First-principles data

1. As2Te2S [R-3m]: r²SCAN+D4 net magnetization 0.0 μB/atom
2. KGeI3 [Pnma]: r²SCAN+rVV10 net magnetization 0.0 μB/atom
3. rubidium palladium platinum oxide Rb$_2$Pd$_3$PtO$_6$ [R-3m]: r²SCAN net magnetization 0.0 μB/atom
4. yttrium copper selenide YCuSe$_2$ [P3m1]: PBEsol mean relative phonon linewidth at 300 K (BTE, PBEsol) 2.5 %, κ$_L$ along the lowest-κ$_L$ direction (PBEsol, 300 K) 3.44 W/(m·K), κ$_L$,max/κ$_L$,min (PBEsol, 300 K) 1.4, lattice thermal conductivity along the most conductive direction at 300 K from the Boltzmann transport equation with PBEsol 4.89 W/(m·K), thermal-conductivity-weighted median phonon mean free path Λ$_{50}$ at 300 K (Boltzmann transport, PBEsol) 58.9 nm, average κ$_L$ at 300 K without isotope scattering (PBEsol, phonon BTE) 4.43 W/(m·K)
5. cesium tin selenide CsSnSe$_3$ [P-1]: r²SCAN+rVV10 ρ$_{calc}$ 4.80 g/cm³, E$_{hull}$ (compound itself excluded from the hull) -15 meV per atom, crystal binding energy relative to isolated atoms 3.29 eV per atom; vs measured: density = 4.762 g/cm³ (triclinic, single crystal, X-ray density)
6. intermetallic LiMgGa [Pnma], wavelength: 350, thickness: 10: PBEsol plasma energy (minimum over polarisation directions) 3.14 eV, ratio of the two largest principal plasma energies (smaller/larger) 0.89, spectral reflectance at 350 nm 77 %, Q$_{LSP}$ (−ε′/ε″) at 350 nm 1.77, CIE 1976 lightness (L*) 89, red–green coordinate a* 0.00
7. cesium tungsten chloride Cs$_2$WCl$_6$ [I4/mmm]: r²SCAN+rVV10 volume per atom 29 Å³/atom; vs measured: Cs2WCl6 (Fm-3m): volume = 29.87 Å³/atom (293 K, diffraction)
8. Li$_3$BiBrCl$_5$ [P1]: PBEsol ρ$_{calc}$ 3.51 g/cm³
9. LaRhSiH [P4/nmm]: phonons alone in PBEsol, at 300 K electronic mean free path ℓ at T = 300 K 5.5 nm
10. magnesium platinum silicide MgPtSi [Pnma], wavelength: 633, thickness: 10: PBE chroma C* 6, flat-surface solar absorptance 35 %, visible light transmittance of a film 10 nm thick 31 %, width of the hyperbolic energy window 0.00 eV, polarization contrast in reflectance at 633 nm 6 points
11. UV2O8 [C2/m], no spin: r²SCAN+rVV10 ΔE$_f$ -2.7 eV per atom
12. Bi$_2$OS$_2$ [P4/nmm]: HSE06 calculated band gap 1.3 eV; vs measured: optical gap = 0.99 eV (from a Tauc plot that assumes a direct transition, at an unstated temperature, by diffuse reflectance, on a powder)